| compound | symmetry | case | theory | mean atomic volume [Å³/atom] | experiment |
|---|---|---|---|---|---|
| VAs (vanadium arsenide) | P6₃/mmc | - | DFT (PBEsol) | 14.6 | - |
| HfIr3 | Pm-3m | +2.4% biaxial strain in the (001) plane | PET-OMAD-S (machine-learned potential) | 15.4 | unstrained HfIr3 (Pm-3m): volume 15.13 Å³/atom (diffraction) |
| GaAl2P3 | P3m1 | - | DFT (r2SCAN) | 20.6 | - |
| ordered Sc₀.₅Al₀.₅N | P4̄m2 | - | PET-OMat-S (machine-learned potential) | 12.6 | - |
| BeSnS₂ (beryllium tin sulfide) | P3m1 | - | PET-MAD-S 1.6 (machine-learned potential) | 23.4 | - |
| B2 YMg | - | - | PET-MAD-S 1.6 (machine-learned potential) | 27.8 | volume 27.20 Å³/atom (diffraction) |
| Cd2STe | P-4m2 | -0.75% biaxial strain in the (001) plane | DFT (PBE) | 31.2 | - |
| TiTaW₂ intermetallic | P4/mmm | - | DFT (PBE) | 16.6 | - |